Simulation summary

compound	symmetry	method	result	observed
fluorite-type SrCl2	Fm-3m	PBE+D3(BJ)	isotropic shear modulus μ (Hill approximation) 14.47 GPa; Young's modulus E in the Hill approximation 38.41 GPa; single-crystal elastic constant C11 71.91 GPa; single-crystal elastic constant C12 19.45 GPa; single-crystal elastic constant C44 9.50 GPa	shear modulus = 16.1 GPa (fluorite), C11 = 70.2 GPa, C12 = 16 GPa (fluorite, single crystal, 300 K, ultrasonic), C44 = 9.72 GPa (195 K, ultrasonic pulse echo)
GeO2	I41/amd	PBEsol	isotropic shear modulus μ (Hill approximation) 89.20 GPa; Young's modulus E in the Hill approximation 230.1 GPa; ΔE relative to the rutile structure 73.02 meV atom⁻¹; VRH Poisson's ratio 0.290; vL (polycrystal) 7.396 km/s	GeO2 (amorphous): longitudinal speed of sound = 3510 m/s; GeO2 (amorphous, vitreous): Young's modulus = 43.3 GPa (298 K), Poisson's ratio = 0.197 (298 K); GeO2 (rutile structure, P42/mnm): shear modulus = 150.8 GPa (298 K, isotropic average)
BeZnSeTe	R3m, #160	PBEsol	isotropic shear modulus μ (Hill approximation) 34.43 GPa; Young's modulus E in the Hill approximation 87.40 GPa; single-crystal elastic constant C11 114.6 GPa; single-crystal elastic constant C12 39.22 GPa; single-crystal elastic constant C13 33.42 GPa	-
rock-salt TlCl	-	PET-OMAD-S (machine-learned potential)	isotropic shear modulus μ (Hill approximation) 6.09 GPa; Young's modulus E in the Hill approximation 16.77 GPa; single-crystal elastic constant C11 49.89 GPa; single-crystal elastic constant C12 9.02 GPa; single-crystal elastic constant C44 1.85 GPa; VRH Poisson's ratio 0.377	TlCl (Pm-3m): shear modulus = 9 GPa, Young's modulus = 24 GPa, Poisson's ratio = 0.33
TaSiC2	P-6m2, #187	PET-OMat-S (machine-learned potential)	isotropic shear modulus μ (Hill approximation) 42.42 GPa; Young's modulus E in the Hill approximation 118.4 GPa; single-crystal elastic constant C11 281.6 GPa; single-crystal elastic constant C12 253.3 GPa; single-crystal elastic constant C13 87.63 GPa; single-crystal elastic constant C33 309.1 GPa	-
ScInN2	R3m, #160	MACE-MPA-0+D3(BJ) (machine-learned potential)	isotropic shear modulus μ (Hill approximation) 42.82 GPa; Young's modulus E in the Hill approximation 115.6 GPa; single-crystal elastic constant C11 209.1 GPa; single-crystal elastic constant C12 106.7 GPa; single-crystal elastic constant C13 84.45 GPa; single-crystal elastic constant C33 191.2 GPa	-
CsCl-type TiOs	-	PET-MAD-S 1.6 (machine-learned potential)	isotropic shear modulus μ (Hill approximation) 97.55 GPa; Young's modulus E in the Hill approximation 253.6 GPa; single-crystal elastic constant C11 403.8 GPa; single-crystal elastic constant C12 115.0 GPa; single-crystal elastic constant C44 74.67 GPa; VRH Poisson's ratio 0.300	-
WMo2Pt	P4/mmm	EAM (force field)	isotropic shear modulus μ (Hill approximation) 32.00 GPa; Young's modulus E in the Hill approximation 89.56 GPa; single-crystal elastic constant C11 174.8 GPa; single-crystal elastic constant C12 137.5 GPa; single-crystal elastic constant C13 138.8 GPa; single-crystal elastic constant C33 157.0 GPa	-